Calculated properties

PET-OMat-S (machine-learned potential) gives ordered Hg0.25Mg0.75Te (Pmm2, #25) an energy of formation of -0.69 eV per atom. r2SCAN+D3(BJ) gives ScSbS3 (P21/m, #11) an energy of formation of -1.30 eV per atom. DFT-PBEsol gives Na2MnBr2Cl2 (Pmm2) an energy of formation of -1.41 eV per atom. DFT-PBEsol predicts that V5Sn (Cmmm, #65) has an energy of formation of -0.05 eV per atom. DFT-PBEsol gives Au2Ni3Sn2 (R-3m, #166) an energy of formation of -0.14 eV per atom. MACE-MPA-0 (machine-learned potential) gives a freestanding sheet of Hf2ZrTaS8 (C2/m, #12) (1L nanosheet) (remark: doubtful: it includes the strain energy of another functional's geometry) an energy of formation of -1.42 eV per atom. DFT-r2SCAN gives Mg6MnO8 (Fm-3m) an energy of formation of -2.82 eV per atom. MACE-MPA-0 (machine-learned potential) gives Zr2Co2Sn (Cmmm, #65) an energy of formation of -0.42 eV per atom. BEEF-vdW predicts that Pb4Sn4Se5STe2 (Fmm2, #42) has an energy of formation of -0.48 eV per atom. DFT-PBEsol predicts that Ti3TaW4 (Cmm2, #35) has an energy of formation of -0.02 eV per atom. PBEsol+D3(BJ) predicts that Ba2NF (R-3m) (remark: doubtful: it includes the strain energy of another functional's geometry) has an energy of formation of -1.86 eV per atom. DFT (LDA) gives HfTiZr4Ga4 (P4/m, #83) (remark: doubtful: it includes the strain energy of another functional's geometry) an energy of formation of -0.55 eV per atom. BEEF-vdW predicts that Mn8Co10NiPd (I4/mmm, #139) (remark: doubtful: it includes the strain energy of another functional's geometry) has an energy of formation of 0.04 eV per atom. DFT (LDA) gives MnFeHfSi2 (I-4m2) (remark: doubtful: it includes the strain energy of another functional's geometry) an energy of formation of -0.63 eV per atom. DFT-r2SCAN predicts that Ag2ZnGeS4 (Pmn21, #31) has an energy of formation of -0.49 eV per atom. Experiment gives Ag2ZnGeS4 (phase not stated) a formation enthalpy of -449.2 kJ/mol (298.15 K, from equilibrium with GeS, GeS2 and ZnS, extrapolated from about 500 K, EMF of galvanic cells). r2SCAN+SOC predicts that NbPtPd4 (Cmmm) (remark: doubtful: it includes the strain energy of another functional's geometry) has an energy of formation of -0.41 eV per atom. DFT-HSE06 predicts that Au3CuSn3 (R-3, #148) has an energy of formation of -0.03 eV per atom. BEEF-vdW predicts that MgAg2TiS4 (I-4, #82) (remark: doubtful: it includes the strain energy of another functional's geometry) has an energy of formation of -0.91 eV per atom. DFT-r2SCAN predicts that Au2Ag3Pd5Sn2 (Cm, #8) (remark: doubtful: it includes the strain energy of another functional's geometry) has an energy of formation of -0.18 eV per atom. DFT-r2SCAN predicts that Mg12RhIn3 (P4/mmm, #123) has an energy of formation of -0.14 eV per atom. DFT-r2SCAN predicts that Sr2Sc2CuAgTe6 (Amm2, #38) has an energy of formation of -1.30 eV per atom. PET-OMAD-S (machine-learned potential) predicts that InRhCu10 (Cm, #8) has an energy of formation of 0.01 eV per atom. PET-OMat-S (machine-learned potential) gives Rb2NaRhCl6 (P-3m1) an energy of formation of -1.61 eV per atom. BEEF-vdW predicts that IrNi4Zn5 (P4/mmm) (remark: doubtful: it includes the strain energy of another functional's geometry) has an energy of formation of -0.20 eV per atom. DFT-HSE06 predicts that andalusite (Al2SiO5) has an energy of formation of -3.07 eV per atom. Experiment gives it a formation enthalpy of -2590 kJ/mol (298.15 K, solution calorimetry and heat capacities). DFT-HSE06 gives BaBe2ZnB2O6F2 (P-3, #147) an energy of formation of -2.83 eV per atom. DFT (LDA) predicts that MgYRh (Pnma) (remark: doubtful: it includes the strain energy of another functional's geometry) has an energy of formation of -0.62 eV per atom. MACE-MPA-0 (machine-learned potential) gives TiTa (P4/nmm, #129) (remark: doubtful: it relaxed to a cell whose proportions differ from the given one's by over 8%) an energy of formation of 0.06 eV per atom. DFT-PBEsol predicts that RbAlSe2 (Ama2, #40) has an energy of formation of -1.10 eV per atom. LAK predicts that Mg6Y6PdPtAg2Al2 (P-6, #174) (remark: doubtful: it includes the strain energy of another functional's geometry) has an energy of formation of -0.47 eV per atom. optPBE-vdW gives YScAsTe (R3m, #160) (remark: doubtful: it includes the strain energy of another functional's geometry) an energy of formation of -1.42 eV per atom. PET-OMat-S (machine-learned potential) predicts that W4CoCuAl10 (Pmmm, #47) has an energy of formation of -0.10 eV per atom.